Calculated properties

Q: What does MACE-MPA-0 (machine-learned potential) give for ilmenite zinc metastannate?
A: The shear modulus (Hill average) is 38.26 GPa, the Young's modulus (Hill average) is 105.8 GPa, the elastic constant C11 is 265.6 GPa, the elastic constant C12 is 136.2 GPa, the elastic constant C13 is 89.15 GPa and the elastic constant C33 is 217.4 GPa.

Q: What does DFT-PBEsol give for a (10-10) slab of WZ indium arsenide (14.9 Å film)?
A: The calculated band gap is 0.41 eV.
As measured, InAs (wurtzite, P63mc) has a band gap of 0.48 eV (nanostructure, 10 K, polarized photocurrent spectroscopy).

Task: estimate the PET-OMat-S+D3(BJ) (machine-learned potential) result for the P_As× defect (site 2 of 2) in As2In5P2Sb in Cm (30-atom cell, from the pure elements).
Answer: defect formation energy -0.01 eV

Q: What does PBE+D3(BJ) give for the Ti_i× defect in HfS2Se2Ti in P2/m (24-atom cell, from the pure elements)?
A: The defect formation energy is -2.04 eV.

Q: What does PBE+D3 give for the (11-20) surface of Ga2AlAs3 in P3m1 (8.0 Å film)?
A: The electron affinity is 4.06 eV.

Task: estimate the DFT-PBE result for a (11-20) slab of gallium aluminum phosphide GaAlP2 in P3m1 (3.9 Å film).
Answer: ionization energy 5.87 eV

Q: What does DFT-PBEsol give for the Mg_Cd× defect in magnesium cadmium sulfide Mg3CdS4 in R3m (under -1.5% of biaxial strain in the (111) plane, 32-atom cell)?
A: The mean outward shift of the defect site's first shell of neighbours is -0.075 Å and the largest shift of a host atom is 0.075 Å.

Q: What does DFT-PBE give for intermetallic MnFeNi4Pt2 in P-4m2?
A: The density of states within about 0.4 eV of the Fermi level is 0.827 states/eV per atom, the spin polarisation near the Fermi level is -23.93 %, the largest spin moment on one atom is 3.553 μB and the energy of mixing from MnFeNi6 and MnFePt6 in the P4/mmm structure is -42.58 meV/atom.